YCl₃ (yttrium trichloride) [P6₃/mmc]; r2SCAN+rVV10; atomic volume: 31.6 Å³ per atom; vs experiment: YCl3 (C2/m): volume 31.05 Å³/atom (diffraction)
ThHfON₂ [Pnma]; DFT (r2SCAN); atomic volume: 13.8 Å³ per atom
Li3Ge [R-3m]; DFT (PBE); atomic volume: 15.1 Å³ per atom
CuAl2-type titanium dinitride; DFT (PBE); atomic volume: 8.4 Å³ per atom
Cs₄IrSbCl₁₂ [P4/mmm]; r2SCAN+rVV10; atomic volume: 29.2 Å³ per atom
LaCuZnP₂ [P3m1]; r2SCAN+rVV10; atomic volume: 19.1 Å³ per atom
Ti2HgB2F2 [P-3m1]; r2SCAN+rVV10; atomic volume: 12.6 Å³ per atom
Ca₄Ni₃C₅ [C2/m], spin polarization neglected; DFT (r2SCAN); atomic volume: 16.5 Å³ per atom
MgTa₂B₆ [R3̄m]; DFT (PBE); atomic volume: 9.2 Å³ per atom
Tl₂SnS₃ [C2/m]; r2SCAN+rVV10; atomic volume: 27.1 Å³ per atom; vs experiment: volume 27.15 Å³/atom (diffraction)
LiGaO2 [I41/amd]; DFT (r2SCAN); atomic volume: 8.6 Å³ per atom; vs experiment: LiGaO2 (Pna21): volume 10.75 Å³/atom (diffraction)
MgNb₂Si₂ [P4/mbm], spin polarization neglected; DFT (r2SCAN); atomic volume: 16.0 Å³ per atom
CsYbI₃ [Pnma]; DFT (r2SCAN); atomic volume: 45.8 Å³ per atom
CaIn2Te4 [I422]; DFT (r2SCAN); atomic volume: 34.6 Å³ per atom
NaCuFe₄O₈ [R3m]; DFT (r2SCAN); atomic volume: 10.9 Å³ per atom
VOBr₂ (vanadium(IV) oxybromide) [Ama2]; r2SCAN+U+rVV10; atomic volume: 21.3 Å³ per atom
Si₂N₂H₃Cl₁₃ [P1]; r2SCAN+rVV10; atomic volume: 23.4 Å³ per atom
AcP (actinium phosphide) [Fm3̄m]; HSEsol; atomic volume: 30.5 Å³ per atom
Cs2Au3As2 [P-3m1]; r2SCAN+rVV10; atomic volume: 34.5 Å³ per atom
1H-CaAlSi; DFT (r2SCAN); atomic volume: 22.3 Å³ per atom
AlOCl (aluminum chloride oxide) [Pmmn]; HSE06+D3; atomic volume: 14.4 Å³ per atom; vs experiment: volume 16.71 Å³/atom (diffraction)
NaIr2Si2 [I4/mmm], no spin; DFT (r2SCAN); atomic volume: 16.2 Å³ per atom
V₄Sb₂H [I4/mmm]; DFT (PBEsol); atomic volume: 14.3 Å³ per atom
NaN3 [I4/mcm]; r2SCAN+rVV10; atomic volume: 12.1 Å³ per atom
KNbSe₃ [Cmc2₁]; r2SCAN+rVV10; atomic volume: 27.2 Å³ per atom
Tl₃ScBr₆ [R3̄]; r2SCAN+rVV10; atomic volume: 34.2 Å³ per atom
LiSbF₆ (lithium antimony hexafluoride) [R3̄]; DFT (PBE); atomic volume: 14.7 Å³ per atom
K₂PtO₃ [C2/m]; DFT (PBE); atomic volume: 14.6 Å³ per atom
YOsAl [Pnma], no spin; DFT (r2SCAN); atomic volume: 19.2 Å³ per atom
W₃O₄Cl₈ [P1]; DFT (r2SCAN); atomic volume: 23.4 Å³ per atom
CuAuBr₄ [P31m]; r2SCAN+D4; atomic volume: 31.4 Å³ per atom
NaV2H7 [Cmcm]; DFT (PBE); atomic volume: 6.9 Å³ per atom